Calculations on the (110) facet of B2 ScCd [Pm3̄m] (t_film = 9.9 Å) with DFT-PBEsol yield a surface energy of 1.3 J/m2.

With DFT-PBE, we obtain for monoclinic In₂Ga₂AlSb₃As₂ [Cm] an energy of mixing from In2Ga2AlSb5 and In2Ga2AlAs5 in the Cm structure of 15.40 meV/atom.

With DFT-PBEsol, we obtain for rock-salt caesium chloride [Fm3̄m] a volume of 41 Å³/atom. In experiments on it, the volume is 43.24 Å³/atom (diffraction).

With r2SCAN+rVV10, we obtain for the (0001) surface of α-quartz SiO2 [P3221] (9.1 Å film) an ionization energy of 8.7 eV. In the lab, SiO2 (amorphous) shows an ionisation energy of 9.4 eV.

With DFT-PBEsol, we obtain for the (001) surface of rock-salt SrS [Fm-3m] (17.9 Å film) a surface energy of 0.4 J/m2.

Calculations on the (010) facet of orthorhombic HfVSi₄ [Amm2] (t_film = 3.6 Å) with MACE-MPA-0 (machine-learned potential) yield a surface energy of 1.7 J/m2.

With DFT-PBEsol, we obtain for trigonal Cs₃SnPb₂I₉ [P3̄m1] a calculated band gap of 0.8 eV.

With PBE+D3(BJ), we obtain for a freestanding sheet of monoclinic In₅GaSe₆ [Cm] (2 monolayers) a calculated band gap of 1.0 eV.

With DFT-r2SCAN, we obtain for triclinic ZnInAl₃ [P1̄] (remark: doubtful: it includes the strain energy of another functional's geometry) an energy of formation of 0.1 eV/atom.

With DFT-PBE, we obtain for a slab model of the (0001) surface of Mn₃Ir (thickness ~8 Å, Mg replacing the outermost Mn atoms) a work function of 4.2 eV.

With PBE+D3(BJ), we obtain for a freestanding sheet of 3R-niobium(IV) sulfide (1L nanosheet) an energy of formation of -1.1 eV/atom.

With WC, we obtain for a neutral Se vacancy in a sheet of GaSe (36-atom cell) an electron affinity of 4.5 eV.

With PBE+D3(BJ), we obtain for monoclinic HfSn₂S₅Se [Cm] a volume of 23 Å³/atom.

With DFT-r2SCAN, we obtain for the (100) facet of tetragonal LaNi₂P₂ [I4/mmm] (t_film = 7.9 Å) a density of states within about 0.2 eV of the Fermi level of 0.693 states/eV per atom.

Calculations on the (100) facet of tetragonal magnesium antimonate [P4₂/mnm] (t_film = 9.5 Å) with DFT (LDA) yield a calculated band gap of 1.8 eV. As measured, bulk MgSb2O6 (P42/mnm) has an optical gap of 4.3 eV (powder, optical).

With DFT-PBEsol, we obtain for D019 MgCd₃ [P6₃/mmc] an energy of formation of -0.1 eV/atom. In experiments on it, the formation enthalpy is -20.8 kJ/mol for MgCd3 (298 K).

Calculations on trigonal TaMoN₂ [P3̄m1] with DFT-PBE yield an elastic constant C33 of 764.1 GPa and an elastic constant C44 of 259.8 GPa.

Calculations on the Al_Cd defect in trigonal CdZn₅STe₅ [P3m1] (on 1 of 4 sublattice sites) with DFT-PBEsol (remark: doubtful: the moment doesn't fit the electron count, so bands are partly filled on this k-mesh) yield a net spin moment of the cell of 0.554 μB and a largest spin moment on one atom of 0.026 μB.

Calculations on a neutral As vacancy (next to 2 Ga and 2 In) in In3GaAs4 [Amm2] (32-atom cell) with PW91 yield a calculated widest gap near the Fermi level of 0.265 eV and a calculated gap between filled and empty levels of 0.000 eV. In experiments on undoped In0.75Ga0.25As (alloy, F-43m), the band gap is 0.57 eV (12 K, band-to-band photoluminescence peak).

With MACE-MPA-0 (machine-learned potential), we obtain for the (101̄0) facet of wurtzite lithium chloride (t_film = 13.6 Å) a surface energy of 0.2 J/m2.

With HSEsol, we obtain for a sheet of WS2 an electron affinity of 3.6 eV.

With DFT-r2SCAN, we obtain for monoclinic In₂Ga₄As₅P [Cm] a mean electron mass of 0.04 m_e.

With DFT (LDA), we obtain for tetragonal CuZnO₂ [P4̄m2] (biaxially strained by +1% in the (001) plane) a density of states within about 0.4 eV of the Fermi level of 0.588 states/eV per atom.

Calculations on the (10-10) surface of HfZr2CN2 [P-3m1] (8.4 Å film) with DFT-PBEsol yield a surface energy of 3.0 J/m2.

With DFT-PBEsol, we obtain for TiSnSi2O8 [P3m1] (remark: doubtful) a hole mass (harmonic mean over directions) of 1.694 m_e.

With PBE+D3(BJ), we obtain for orthorhombic GeSiO₄ [C222₁] a calculated band gap of 4.0 eV.

With HSE06@PBE, we obtain for the (010) facet of orthorhombic SnGeO₄ [Pmn2₁] (t_film = 9.3 Å) a calculated smallest direct gap of 3.003 eV.

Calculations on the V_Hf⁰ defect in rhombohedral TiHfCN [R3m] (64-site supercell, all Δμ = 0 relative to the elemental phases) with AM05 (remark: doubtful: it includes the strain energy of another functional's geometry) yield a defect formation energy of 6.0 eV.

Calculations on the P_N defect (site 2 of 3) in orthorhombic HfTi₃N₄ [Pmmm] (with 6.25% phosphorus) with DFT-PBEsol yield a lattice constant a of 3.060 Å, a lattice constant b of 4.376 Å, a lattice constant c of 6.137 Å, a mean distance from the doped site to its 6 nearest neighbours of 2.336 Å and a change in volume per atom of 3.823 %.

Calculations on the Ti_Ga defect (site 4 of 5) in trigonal InGa₅P₅As [P3m1] (with 5% titanium) with DFT-PBE yield a calculated widest gap near the Fermi level of 0.290 eV and a calculated gap between filled and empty levels of 0.000 eV.

Calculations on the Ga_Sn defect in hexagonal NbSnS₂ [P6₃/mmc] (on 1 of 8 sublattice sites) with revTPSS yield a density of states within about 0.4 eV of the Fermi level of 0.349 states/eV per atom.

With PBE+D3(BJ), we obtain for the As_S defect (next to 3 Ta) in trigonal MoTaS₂Se₂ [P3m1] (on 1 of 8 sublattice sites) a substitution energy of 2.3 eV.